{"formula": "iron trichloride", "sg": "Pm-3m", "case": "6 GPa", "xc": "PBEsol", "lattice constant a [Å]": 4.539, "density [g/cm³]": 2.881, "mean distance to the nearest neighbour [Å]": 2.269, "shortest distance from Cl to its first shell of neighbours [Å]": 2.269, "longest distance from Cl to its first shell of neighbours [Å]": 2.269, "change in volume [%]": -9.035, "lab value": "FeCl3 (molysite, R-3) at ambient pressure: density = 2.904 g/cm³"}
{"formula": "AlGaAsP", "sg": "Pmm2", "case": "biaxially strained by +2.4% in the (010) plane", "xc": "r2SCAN", "lattice constant a [Å]": 4.030, "lattice constant b [Å]": 3.890, "lattice constant c [Å]": 11.40, "density [g/cm³]": 3.763, "mean distance to the nearest neighbour [Å]": 2.422, "shortest distance from As to its first shell of neighbours [Å]": 2.455}
{"formula": "Pr8CoGa3", "sg": "P6_3mc", "xc": "PBE", "lattice constant a [Å]": 10.55, "lattice constant c [Å]": 7.111, "lab value": "a = 10.489, c = 6.91 Å (Pr8CoGa3 type)"}
{"formula": "IrHf2NbO8", "sg": "Cmm2", "case": "+1.2% strain applied along the [100] axis", "xc": "LDA", "lattice constant a [Å]": 6.760, "lattice constant b [Å]": 6.729, "lattice constant c [Å]": 6.163, "density [g/cm³]": 9.124, "mean distance to the nearest neighbour [Å]": 1.996, "shortest distance from Hf to its first shell of neighbours [Å]": 2.022}
{"formula": "CoAgGe2", "sg": "Pmn2_1", "case": "3 GPa", "xc": "PBEsol", "lattice constant a [Å]": 3.355, "lattice constant b [Å]": 5.759, "lattice constant c [Å]": 6.135, "density [g/cm³]": 8.743, "mean distance to the nearest neighbour [Å]": 2.393, "shortest distance from Ag to its first shell of neighbours [Å]": 2.437}
{"formula": "Ni3Cu4", "sg": "C2/m", "xc": "PBEsol", "lattice constant a [Å]": 8.252, "lattice constant b [Å]": 2.488, "lattice constant c [Å]": 7.488, "density [g/cm³]": 9.341, "mean distance to the nearest neighbour [Å]": 2.463, "β of the conventional cell [°]": 95.73}
{"formula": "marcasite-type nickel diantimonide", "case": "biaxially strained by -1% in the (010) plane", "xc": "PBE", "lattice constant a [Å]": 5.169, "lattice constant b [Å]": 6.405, "lattice constant c [Å]": 3.857, "density [g/cm³]": 7.861, "mean distance to the nearest neighbour [Å]": 2.554, "shortest distance from Ni to its first shell of neighbours [Å]": 2.554, "lab value": "NiSb2 (Pnnm): a = 5.17, b = 6.31, c = 3.83 Å (on the paper's own axes); unstrained NiSb2 (marcasite, Pnnm): density = 7.984 g/cm³ (298 K)"}
{"formula": "Cu4CoNiSn2", "sg": "Amm2", "xc": "PBE", "lattice constant a [Å]": 4.323, "lattice constant b [Å]": 5.347, "lattice constant c [Å]": 9.593, "density [g/cm³]": 9.123, "mean distance to the nearest neighbour [Å]": 2.579, "shortest distance from Cu to its first shell of neighbours [Å]": 2.525}
{"formula": "α-cristobalite germanium(IV) oxide", "sg": "P4_12_12", "xc": "PBEsol", "lattice constant a [Å]": 4.980, "lattice constant c [Å]": 7.185, "density [g/cm³]": 3.900, "mean distance to the nearest neighbour [Å]": 1.753, "shortest distance from Ge to its first shell of neighbours [Å]": 1.753, "longest distance from Ge to its first shell of neighbours [Å]": 1.756, "lab value": "a = 4.99, c = 7.06 Å (α-cristobalite type); GeO2 (amorphous): density = 3.67 g/cm³"}
{"formula": "ErMn6Ge6", "sg": "P6/mmm", "xc": "PBE", "lattice constant a [Å]": 5.177, "lattice constant c [Å]": 8.115, "lab value": "a = 5.221, c = 8.142 Å"}
{"formula": "orthorhombic tridymite (silicon(IV) oxide)", "sg": "C222_1", "case": "-1.2% strain applied along the [100] axis", "xc": "PBE", "lattice constant a [Å]": 4.988, "lattice constant b [Å]": 8.925, "lattice constant c [Å]": 8.353, "density [g/cm³]": 2.147, "mean distance to the nearest neighbour [Å]": 1.620, "shortest distance from Si to its first shell of neighbours [Å]": 1.616, "lab value": "SiO2 (C2221): a = 5.034, b = 8.755, c = 8.212 Å (diffraction, on the paper's own axes); unstrained SiO2 (α-tridymite, C2221): density = 2.26 g/cm³ (natural mineral)"}
{"formula": "Fe2Pt3Ni3", "sg": "Cmmm", "case": "+1.5% strain applied along the [010] axis", "xc": "PBE", "lattice constant a [Å]": 7.551, "lattice constant b [Å]": 7.721, "lattice constant c [Å]": 3.623, "density [g/cm³]": 13.72, "mean distance to the nearest neighbour [Å]": 2.593, "shortest distance from Pt to its first shell of neighbours [Å]": 2.617}